First-principles data

Task: estimate the r²SCAN+rVV10 result for a 2D sheet of orthorhombic indium oxide chloride (Pmmn) (2L).
Answer: ionization energy 8.01 eV

Task: estimate the PBE+D3(BJ) result for a 2D sheet of monoclinic Bi₃SbTe₆ (Pm) (2L) (remark: doubtful).
Answer: E_vac − E_CBM 4.41 eV

Q: What does GGA-PBEsol give for Zn substituting for Li in RbLi2H3 (P-3m1) (1 in 8)?
A: The theoretical width of the largest electronic gap close to E_F is 1.843 eV and the theoretical energy separation between the highest filled and lowest empty states is 0.000 eV.

Task: estimate the PET-OMAD-S (machine-learned potential) result for Sn3PbSe4 (Pm-3m).
Answer: Debye temperature derived from elastic moduli 199.2 K

Q: What does AM05 give for a Ge-for-Al substitution (Ge_Al) (4-fold site) in a sheet of CuAl₂S₄ (substitution level 1/8)?
A: The near-Fermi-level density of states (DOS, window half-width ≈ 0.4 eV) is 0.362 states/eV per atom.

Task: estimate the GGA-PBE result for Zn substituting for Ga (site 1 of 4) in Ga4Al4As3Sb5 (P1) (1 in 8).
Answer: substitution energy 0.29 eV

Q: What does SevenNet-0 (machine-learned potential) give for the rhombohedral Pb₃Sn₂S₂Se₃(112̄0) surface (R3̄m) (6.4 Å thick layer)?
A: The surface energy per unit area is 0.32 J m-2.

In experiments on GaSe (phase not stated), the electron affinity is 3.35 eV.
Q: What does DFT-LDA give for a 2D sheet of ε-gallium monoselenide (3L)?
A: The E_vac − E_CBM is 4.50 eV.

Q: What does PET-OMAD-S (machine-learned potential) give for a 2D sheet of Zr₄S₆TeSe?
A: The ΔE_mix vs. isostructural 2D Zr₂S₃Se and 2D Zr₂S₃Te is 0.994 meV atom⁻¹.

Q: What does r2SCAN meta-GGA give for C40 tantalum disilicide (P6₂22)?
A: The near-Fermi-level density of states (DOS, window half-width ≈ 0.2 eV) is 0.341 states/eV per atom.

Task: estimate the HSE06 hybrid DFT result for a 2D sheet of Bi₂Sb₂TeSe₅ (remark: doubtful: it includes the strain energy of another functional's geometry).
Answer: ΔE_mix vs. isostructural 2D BiSbTe₃ and 2D BiSbSe₃ 20.96 meV atom⁻¹

Task: estimate the DFT-LDA result for the (100) surface of NbS2 (P42/mnm) (9.0 Å film).
Answer: work function φ 5.69 eV

Q: What does GGA-PBE give for orthorhombic TiGeO₄ (Cmmm)?
A: The cell volume per atom is 10.2 Å³ per atom.

In experiments on bulk ScCuS2 (P3m1), the smallest direct gap is 2.3 eV (optical absorption).
Q: What does r2SCAN meta-GGA give for the trigonal ScCuS₂(112̄0) surface (P3m1) (5.6 Å thick layer)?
A: The theoretical lowest direct bandgap is 1.319 eV.

Task: estimate the GGA-PBEsol result for As substituting for Sb in In2PSb (P-4m2) (1 in 8).
Answer: a 4.357 angstrom, cell length c 6.194 angstrom, avg. dopant–NN distance (4 neighbors) 2.637 angstrom and ΔV/V (per-atom volumes) -1.232 %

Q: What does GGA-PBEsol give for Hf substituting for Mn in MnB2 (P6/mmm) (1 in 8)?
A: The a is 2.995 angstrom, the cell length c is 3.026 angstrom, the avg. dopant–NN distance (12 neighbors) is 2.354 angstrom and the ΔV/V (per-atom volumes) is 4.711 %.